compound  symmetry  theory  remark  formation energy [eV per atom]  experiment
MgPtPdGe  Pmmm  DFT-LDA  -  -0.60  -
Mg4InSn  P4/mmm  MS-B86bl  -  -0.10  -
Ba2AgAuSb2  Pc, monoclinic  MS-PBEl  doubtful: it includes the strain energy of another functional's geometry  -0.89  -
Co3Nb2O8  P-1, triclinic  BEEF-vdW  doubtful: it includes the strain energy of another functional's geometry  -1.81  -
GeSi5C6  R3, rhombohedral  MS1  -  -0.15  -
TeBiI  P3m1  RPA@r²SCAN  -  -0.46  formation enthalpy -82.58 kJ/mol (298 K, EMF data of Aliev and Babanly 2008)
Mn3V2O8  P-1  vdW-DF-cx  doubtful: it includes the strain energy of another functional's geometry  -2.09  -
Cd2Mg5Se7  R3m, rhombohedral  optB86b-vdW  doubtful: it includes the strain energy of another functional's geometry  -1.07  -
MgZrRuAg  P4mm  TM  -  -0.22  -
Sc3CoAl3SiGe  P-6, hexagonal  r²SCAN  -  -0.77  -
Cs3K3BrCl2I3  Cm, monoclinic  GGA-PBEsol  -  -1.80  -
KCuC2  P4/mmm  RPA@r²SCAN  -  0.19  -
Sr4MgS5  I4/mmm, tetragonal  r²SCAN  -  -2.25  -
Be2Ti  P6/mmm, hexagonal  PET-MAD-S 1.6 (machine-learned potential)  -  -0.17  -
kesterite Ag2ZnSnTe4  -  HSE  -  -0.34  -
BaSr3Bi2In2S10  Cm, monoclinic  PET-OMat-S+D3(BJ) (machine-learned potential)  -  -1.38  -